Calculated properties

Within r2SCAN+rVV10, barium tetragermanate (P321) ((11-20) plane strained biaxially by +0.8%) is found to have a strain energy per atom of 0.931 meV/atom and a mean in-plane stress σ∥ (positive = tensile) of 1.411 GPa.
Ga6P2AsSb3 (P3m1) was studied in DFT (PBEsol), where its volume equals 25 Å³/atom.
Within PBEsol+SOC, VIrSi (P-62m) is found to have a net magnetization of 0.4 μ_B/atom.
Within BLYP, PtRh4 (I4/m) is found to have a volume of 15 Å³/atom.
Within r2SCAN+D3(BJ), TaWV2S8 (P3m1) is found to have a compression modulus of 54 GPa.
Within MACE-MPA-0 (machine-learned potential), Hf3RhFe2Al3 (P-62m) is found to have a G_Hill of 54.15 GPa, a Young's modulus (Voigt–Reuss–Hill average) of 142.6 GPa, an elastic stiffness coefficient c11 of 197.8 GPa, an elastic stiffness coefficient c12 of 86.37 GPa, an elastic stiffness coefficient c13 of 114.5 GPa and an elastic stiffness coefficient c33 of 146.6 GPa.
Within DFT (PBEsol), CdO (Fm-3m) (+0.75% uniaxial strain along [001]) is found to have a strain energy per atom of 0.282 meV/atom and a σ_uniaxial (tensile > 0) of 1.006 GPa.
Within HSE12, Pb2ScBiO6 (R-3) (+1.5% uniaxial strain along [0001]) is found to have a computed energy band gap of 3.2 eV.
Within DFT (PBEsol), PbSnSeTe (P4mm) (uniaxial strain ∥ [001]: +3%) is found to have an average transverse strain of -0.229 %.
Within DFT-LDA, Mn3Al5 (P4/mmm) is found to have a volume of 12 Å³/atom.
YbNiIn5 (P4/mmm) was studied in MACE-MPA-0 (machine-learned potential) (remark: without LO-TO splitting), where its highest Γ-point phonon frequency equals 157 cm-1.
Ca2Ag7AuP4 (Pm) was studied in DFT (PBEsol), where its volume equals 18 Å³/atom.
Within DFT (PBEsol), PdSiS (Pca21) is found to have a volume of 16 Å³/atom.
Within hybrid DFT (HSE06), Sc2Al3P3S3 (Pmm2) is found to have a computed energy band gap of 2.7 eV.
O1-NiO2 (P-3m1) (+1.6% uniaxial strain along [1-100], other dimensions held) was studied in rVV10 (remark: doubtful: it relaxed to a cell whose proportions differ from the given one's by over 8%), where its hole eff. mass (directional harmonic avg.) equals 3.183 mₑ, its strain energy per atom equals 2.670 meV/atom and its σ_uniaxial (tensile > 0) equals 5.290 GPa.
Hf2W3Ni (C2) (at 8 GPa) was studied in DFT (r2SCAN), where its computed energy band gap equals 0.0 eV.
Within DFT-LDA, NaCl-type indium phosphide is found to have a near-Fermi-level density of states (DOS, window half-width ≈ 0.2 eV) of 0.553 states/eV per atom and an average band velocity magnitude at EF of 7.526 10⁵ m/s.
Within PBEsol+SOC, PrTeCl (P4/nmm) is found to have a net magnetization of 0.7 μ_B/atom.
FeIr6Cu (P4/mmm) was studied in PBEsol+DMFT, where its maximum dynamically screened moment of a d shell in the paramagnetic state equals 1.049 μB, its largest instantaneous d-shell moment m_inst equals 2.107 μB and its quasi-particle mass in units of the bare band mass equals 1.254.
ZnSnGePAs (P1) ((001) plane strained biaxially by +2%) was studied in DFT-LDA, where its volume equals 21 Å³/atom.
Within DFT (PBEsol), ZrRh6Al (P4/mmm) (-2% biaxial strain in the (001) plane) is found to have a near-Fermi-level density of states (DOS, window half-width ≈ 0.2 eV) of 0.824 states/eV per atom, a strain energy per atom of 11.01 meV/atom and a mean in-plane stress σ∥ (positive = tensile) of -6.178 GPa.
Within DFT-LDA, strontium aluminum niobate (C2/m) (remark: doubtful: it includes the strain energy of another functional's geometry) is found to have a heat of formation of -3.4 eV per atom.
Within MACE-MPA-0 (machine-learned potential), LiCd2GaS4 (I-4) (remark: without LO-TO splitting) is found to have a highest Γ-point phonon frequency of 369 cm-1.
Ca2Co3Zn (R-3m) was studied in SevenNet-0 (machine-learned potential), where its volume equals 16 Å³/atom.
Within HSE06+D3, carbon disulfide (P4_2/mnm) is found to have a computed direct gap Eg,dir of 4.067 eV, an elastic stiffness coefficient c11 of 2.11 GPa, an elastic stiffness coefficient c12 of 2.36 GPa, an elastic stiffness coefficient c13 of 2.61 GPa, an elastic stiffness coefficient c33 of 4.59 GPa and an elastic stiffness coefficient c44 of 1.13 GPa.
Within hybrid DFT (HSE06), A15 triniobium aluminide (Pm-3n) (external pressure of 3 GPa) is found to have a near-Fermi-level density of states (DOS, window half-width ≈ 0.2 eV) of 1.216 states/eV per atom.
CdZrN2 (I4_1/amd) was studied in BEEF-vdW, where its lowest optical phonon frequency at Γ (imaginary shown as negative) equals -114.7 cm-1.
Co2LiSi (Fm-3m) (keeping the Co2FeSi lattice) was studied in DFT-LDA, where its elastic stiffness coefficient c44 equals 117.1 GPa, its maximum site-projected spin moment equals 0.000 μB, its Hill-averaged Poisson ratio equals 0.205, its longitudinal sound velocity vl (polycrystalline) equals 6.830 km/s, its isotropic aggregate VS equals 4.160 km/s and its Debye characteristic temperature from elastic data equals 628.9 K.
copper thiophosphate (I-42m) was studied in HSE12, where its computed direct gap Eg,dir equals 2.720 eV.
Ni4Au3In3 (P2/m) was studied in MACE-MPA-0 (machine-learned potential), where its lowest optical phonon frequency at Γ (imaginary shown as negative) equals 43.60 cm-1.
Zr3MoCo2Cu2 (P4mm) (keeping the Ti3MoCo2Cu2 lattice) was studied in DFT (r2SCAN), where its mean nearest-neighbour (NN) spacing equals 2.495 Å and its ⟨dNN⟩ (Zr site, 14-fold coordination) equals 2.824 Å.
Within DFT (PBEsol), CuMnO2 (P-1) (uniaxial strain ∥ [100]: +1%) is found to have a maximum site-projected spin moment of 3.481 μB, a strain energy per atom of 0.568 meV/atom and a σ_uniaxial (tensile > 0) of 1.823 GPa. In the lab, unstrained CuMnO2 (triclinic low-temperature crednerite (C-1 setting), P-1) shows an ordered moment of 3.03 μB (for Mn, 4 K, neutron powder diffraction).